Simulation summary

| Formula | Space group | Case | Method | Result | experimental value |
|---|---|---|---|---|---|
| Pd2TiIn | Fm-3m | - | DFT (r2SCAN) | density 9.51 g/cm³; energy above competing phases -26 meV/atom; cohesive energy 4.44 eV/atom; states at Fermi level 0.84 per eV per atom | - |
| BaCuVSe4 | I-4 | element: Ba | a learned potential, harmonic, on a structure that the potential relaxed and DFT didn't | lowest optical phonon at Γ (negative if imaginary) by a learned potential 31 cm⁻¹; highest phonon at Γ without the LO shift by a learned potential 375 cm⁻¹; lowest phonon among the waves that double the cell (negative if imaginary) by a learned potential 19 cm⁻¹; most imaginary phonon (negative, or 0 if there is none) by a learned potential 0 cm⁻¹; top of the phonon spectrum by a learned potential 388 cm⁻¹; mean phonon frequency by a learned potential 151 cm⁻¹ | - |
| Sr2CuO2F2 | Cmce | - | DFT (r2SCAN) | computed least direct gap 1.37 eV | - |
| hafnium tungstate | No. 15 | - | r2SCANh | net moment 0.00 μB/atom | - |
| LiLaSn2 | No. 63 | - | DFT (r2SCAN) | net moment 0.00 μB/atom | - |
| chromium ditelluride | No. 227 | - | DFT (r2SCAN) | net moment 0.90 μB/atom | CrTe2 (P-3m1): saturation moment per atom 0.7 μB (magnetisation) |
| aluminum telluride | No. 9 | - | hybrid DFT (HSE06) | computed band gap 2.16 eV | Al2Te3 (hexagonal, P63mc): band gap 2.3 eV |
| Zn2VN3 | No. 36 | - | DFT (r2SCAN) | net moment 0.00 μB/atom | - |
| LiSc3Ni2Sb3 | Imm2 | - | DFT (r2SCAN) | density 5.98 g/cm³; energy above competing phases 127 meV/atom; cohesive energy 4.23 eV/atom; states at Fermi level 0.29 per eV per atom | - |
| Th3Ni2RuAl3 | P-62m | - | DFT (r2SCAN) | volume 19.7 Å³/atom | - |
| NbSCl | No. 160 | - | DFT (r2SCAN) | net moment 0.00 μB/atom | - |
| MoIrSi | No. 62 | non-spin-polarized | DFT (r2SCAN) | density 12.40 g/cm³; cohesive energy 6.35 eV/atom; states at Fermi level 0.642 per eV per atom | - |
| Tl2Pd3S4 | No. 70 | - | DFT (r2SCAN) | energy of formation -0.46 eV/atom | - |
| Ra3Dy4O9 | No. 143 | - | DFT (r2SCAN) | energy of formation -3.42 eV/atom | - |
| Ca2Bi2Se2S3 | No. 166 | - | DFT (r2SCAN) | net moment 0.00 μB/atom | - |
| Sc3Hf2AuGa3 | No. 193 | - | DFT (r2SCAN) | volume 19.7 Å³/atom | - |
| BaInO2Cl | No. 99 | - | r2SCAN+rVV10 | net moment 0.00 μB/atom | - |
| Tl2Cu2SnS4 | No. 72 | gap: HSE06, wavelength: 589, thickness: 500 | r2SCAN with independent particles and HSE06's gap, at long wavelengths | long-wave refractive index by independent particles 2.86; long-wave birefringence by independent particles 0.074 | - |
| LiTlBeF4 | P63 | - | hybrid DFT (HSE06) | net moment 0.00 μB/atom | - |
| K2HfSe3 | Cmc21 | - | DFT (PBE) | volume 33.4 Å³/atom | - |
| lithium potassium molybdate | No. 173 | - | r2SCANh | net moment 0.00 μB/atom | - |
| PdTeSe | P3m1 | - | r2SCAN+rVV10 | net moment 0.00 μB/atom | - |
| rhenium dinitride | No. 14 | - | DFT (r2SCAN) | volume 8.9 Å³/atom | - |
| Li3NbO4 | P2/c | - | DFT (r2SCAN) | energy of formation -2.62 eV/atom | - |